Simulation summary

O8Si3Sn [C2, No. 5]; GGA-PBE (remark: without LO-TO splitting); ω_max(Γ): 1156 1/cm
lead germanide PbGe [P3m1, No. 156]; GGA-PBEsol; unit cell dimension a: 3.932 Å; c lattice constant: 11.82 Å; density ρ: 8.805 g/cm3; avg. NN distance r_NN: 2.801 Å
intermetallic MnCo7 [P4/mmm, No. 123]; r²SCAN; total magnetic moment per atom: 1.9 μB/atom
S7Se3Ti5 [P3m1, No. 156]; PBE+D3(BJ); calculated band-gap energy: 0.0 eV
intermetallic CoPd2Ni3 [C2, No. 5]; MACE-MPA-0 (machine-learned potential); E_form: 0.1 eV per atom
SSeSn [P3m1, No. 156]; DFT-LDA; E_form: -0.5 eV per atom
ThSi (thorium monosilicide) [Pm-3m, No. 221]; GGA-PBEsol; E_form: -0.4 eV per atom [experiment: ThSi (Pnma): formation enthalpy -126 kJ/mol (298 K)]
O6PbSbTa [F-43m, No. 216]; GGA-PBEsol; density ρ: 8.177 g/cm3; avg. NN distance r_NN: 2.063 Å; unit cell dimension a: 7.896 Å; average of the 12 shortest interatomic distances from the Pb site: 2.791 Å
tantalum tungsten nitride TaWN2 [P3m1, No. 156], +1% strain applied along the [0001] axis; r²SCAN; average transverse strain: -0.493 %
Co6Ge2Si [P-6, No. 174]; PET-OMat-S (machine-learned potential); V/N: 12 Å^3/atom
AlB2-type magnesium diboride [P6/mmm, No. 191], at a pressure of 6 GPa; GGA-PBE; V/N: 9 Å^3/atom [experiment: MgB2 (P6/mmm) at ambient pressure: volume 9.68 Å³/atom (diffraction)]
ClTeY [P6_3mc, No. 186], in the unit cell of BiTeCl; PBE+D3(BJ); avg. NN distance r_NN: 2.881 Å; average of the 6 shortest interatomic distances from the Y site: 2.908 Å